{"compound": "Ba2 Cu3 S5", "space_group": "Cmmm, #65", "method": "r2SCAN meta-GGA", "lowest ω_opt(Γ) (< 0 if imaginary) [cm^-1]": 33.26}
{"compound": "Ba1 Ni1", "space_group": "P63/mmc, #194", "method": "HSE03", "lowest ω_opt(Γ) (< 0 if imaginary) [cm^-1]": 52.16}
{"compound": "Cu2Pb3Se2Te3", "space_group": "R3m", "method": "DFT (PBEsol)", "lowest ω_opt(Γ) (< 0 if imaginary) [cm^-1]": -28.81}
{"compound": "In6 Ir1", "space_group": "P4/mmm, #123", "system": "4 GPa", "method": "HISS", "lowest ω_opt(Γ) (< 0 if imaginary) [cm^-1]": 34.79}
{"compound": "As1 Cu1 S2 Sc2", "space_group": "I-4m2, #119", "method": "r2SCAN meta-GGA", "lowest ω_opt(Γ) (< 0 if imaginary) [cm^-1]": 45.43}
{"compound": "Zr2InAl", "space_group": "P4/mmm", "system": "+0.5% biaxial strain in the (100) plane", "method": "DFT (PBEsol)", "lowest ω_opt(Γ) (< 0 if imaginary) [cm^-1]": 100.7}
{"compound": "As1 Cd1 Ga1 S1", "space_group": "R3m, #160", "method": "BEEF-vdW", "lowest ω_opt(Γ) (< 0 if imaginary) [cm^-1]": 49.60}
{"compound": "Cd1 Se4 Si1 Tl2", "space_group": "I-42m, #121", "method": "PET-OMat-S (machine-learned potential)", "lowest ω_opt(Γ) (< 0 if imaginary) [cm^-1]": 11.28}
{"compound": "Sn2 Te6 Zr1", "space_group": "R-3, #148", "method": "HSE06+D3(BJ)", "lowest ω_opt(Γ) (< 0 if imaginary) [cm^-1]": 17.09}
{"compound": "Li1 O1", "space_group": "P42/mnm, #136", "method": "DFT (PBEsol)", "remark": "doubtful: two programs disagree under PBEsol", "lowest ω_opt(Γ) (< 0 if imaginary) [cm^-1]": 115.5}
{"compound": "O3 W1", "space_group": "Pm-3m, #221", "method": "PBEsol+SOC", "lowest ω_opt(Γ) (< 0 if imaginary) [cm^-1]": -275.5}
{"compound": "Hf1 Mo1 Sn1", "space_group": "I4/mmm, #139", "system": "lattice parameters set to HfNbSn values", "method": "r2SCAN meta-GGA", "lowest ω_opt(Γ) (< 0 if imaginary) [cm^-1]": 59.91}
{"compound": "double perovskite Sr2AlTaO6", "space_group": "Fm-3m", "method": "DFT (PBEsol)", "lowest ω_opt(Γ) (< 0 if imaginary) [cm^-1]": -49.00, "orientationally averaged electronic relative permittivity ε_r,∞": 4.386, "orientationally averaged refractive index in the long-wavelength limit": 2.094, "double refraction (n_e − n_o)": 0.000}
{"compound": "C6H4ClNO2", "space_group": "P1, #1", "system": "4 GPa", "method": "r2SCAN+D3(BJ)", "lowest ω_opt(Γ) (< 0 if imaginary) [cm^-1]": 95.91}
{"compound": "Cu2 Ga2 Se1 Te3", "space_group": "C2, #5", "method": "PET-OMat-S (machine-learned potential)", "lowest ω_opt(Γ) (< 0 if imaginary) [cm^-1]": 51.88}
{"compound": "Ge1 O2", "space_group": "C2/m, #12", "observed": "Ge1 O2 (P42/mnm): thermal conductivity = 52.9 W/(m K) (film, 1100 nm, along c, 300 K, time-domain thermoreflectance)", "method": "r2SCAN meta-GGA", "lowest ω_opt(Γ) (< 0 if imaginary) [cm^-1]": 146.7, "average lattice thermal conductivity at 300 K [W m⁻¹ K⁻¹]": 31.78, "isotopically pure lattice thermal conductivity κ_pure at 300 K, averaged over x, y and z [W m⁻¹ K⁻¹]": 33.01}